First-principles data

Formula; Symmetry; System; Method; Remark; Average volume per atom [A^3/atom]; measured
β-lead dioxide; No. 136; -0.5% isotropic strain within the (110) plane; DFT-PBEsol; -; 14.0; unstrained PbO2 (P42/mnm): volume 13.88 Å³/atom (diffraction)
C8H12S4; P-1; at 1.5 GPa; r²SCAN+D3(BJ); -; 9.9; -
ordered In0.2Ga0.6Al0.2Sb; No. 8; uniaxial strain ε = +3% along [1-100]; DFT (LDA); -; 29.8; -
Ag5F4I; No. 87; +0.75% isotropic strain within the (001) plane; DFT (r2SCAN); -; 17.3; -
Ga4HfMn2; No. 71; -; DFT-PBEsol; -; 15.0; -
arsenic dioxide (AsO2); No. 53; -; rev-vdW-DF2; -; 13.8; AsO2 (Pnma): volume 13.63 Å³/atom (diffraction)
Ag3Al2La; No. 191; -; vdW-DF-cx; -; 20.1; volume 20.21 Å³/atom (diffraction)
KN2Ta; No. 227; -; DFT (r2SCAN); -; 21.7; -
C12H14N4O6Zn; No. 2; pressurized to 1 GPa; r²SCAN+D4; -; 8.8; C12H14N4O6Zn (P-1) at ambient pressure: volume 10.34 Å³/atom (273 K, diffraction)
AsO4Sn; No. 119; -; MACE-MPA-0 (machine-learned potential); -; 13.4; -
molybdenum mononitride (MoN); No. 62; -; DFT (r2SCAN); -; 10.1; MoN (P63mc): volume 10.01 Å³/atom (diffraction)
Gd4PtHg2Ga; Pmmm; -; hybrid DFT (HSE06); -; 24.7; -
Rb2TlScCl6; P4/mmm; -; DFT-PBEsol; -; 32.1; -
SiSb4Te7; P-3m1; -; r²SCAN+rVV10; -; 31.5; -
NiCo3; P4/mmm; -; MACE-MPA-0 (machine-learned potential); -; 11.1; -
AlSc3; No. 221; -; vdW-DF2; -; 22.1; -
α-tin monoxide; No. 129; uniaxial strain ε = +1.2% along [110]; rVV10; -; 18.8; unstrained SnO (P4/nmm): volume 17.46 Å³/atom (diffraction)
Y4Co2Sn5; C2/m; +0.5% biaxial strain in the (010) plane; DFT (r2SCAN); -; 23.3; -
As5In6P; No. 21; +3% isotropic strain within the (100) plane; DFT-PBEsol; -; 28.2; -
molybdenum hexafluoride (MoF6); No. 162; pressurized to 0.5 GPa; PET-MAD-S 1.6+D3(BJ) (machine-learned potential); -; 13.2; MoF6 (Pnma) at ambient pressure: volume 14.21 Å³/atom (diffraction)
strontium magnesium fluoride (SrMgF4); No. 88; -; SevenNet-l3i5 (machine-learned potential); -; 14.8; SrMgF4 (P21): volume 13.31 Å³/atom (298 K, diffraction)
FeNi4Zn3; P4/mmm; -; DFT-PBEsol; -; 11.3; -
Cd7Se3Te4; No. 160; -; MACE-MPA-0 (machine-learned potential); -; 33.9; -
Ge2In4La2Ni; No. 139; -; DFT (r2SCAN); -; 23.8; -
ordered Cs0.5K0.5AuCl4; No. 5; -; DFT (r2SCAN); -; 30.2; -
C4H20Cl6Ir2O6; No. 2; +0.8% isotropic strain within the (001) plane; r²SCAN+D3(BJ); -; 11.0; -
beta-BiFeO3; Pnma; at 4 GPa; DFT-PBEsol; "not the ground state; doubtful"; 11.0; BiFeO3 (R3c) at ambient pressure: volume 12.40 Å³/atom (10 K, diffraction)
AgFRaS; No. 129; uniaxial strain ε = -1.5% along [001]; DFT-PBEsol; -; 21.3; -
ordered Hf3Ge0.5Si0.5; No. 200; -; DFT-PBEsol; -; 19.1; -
FeLuZn4; No. 216; -; PET-OMat-S (machine-learned potential); -; 15.5; -
Bi2TeO6; Cmce; -; DFT-PBEsol; -; 13.4; -
K4AuCuAsP; Cm; at 1 GPa; N12; -; 26.3; -